First-principles data

With AM05, we obtain for WCo3 (Pm-3n) (spins ferromagnetic) (remark: doubtful: it includes the strain energy of another functional's geometry) an E_form of 0.08 eV atom⁻¹.

Calculations on FePt3 (I4/mmm) with HSE06 (remark: doubtful) yield an atomic volume of 14.8 Å3/atom. Experiment gives FePt3 (Pm-3m) a volume of 14.42 Å³/atom (diffraction).

With MACE-MPA-0 (machine-learned potential), we obtain for Ti2TaCr (P4/mmm) (remark: without LO-TO splitting) a highest-frequency Γ mode without LO–TO splitting of 212 cm^-1.

With HISS, we obtain for FeCo (Pnma) a density of states within about 0.2 eV of the Fermi energy of 0.250 states/eV per atom, a DOS spin polarization near E_F of -10.12 % and a maximum site-projected spin moment of 3.258 μB. As measured, Fe0.5Co0.5 (alloy) has an ordered moment of 2.9 μB (for Fe, neutron diffraction).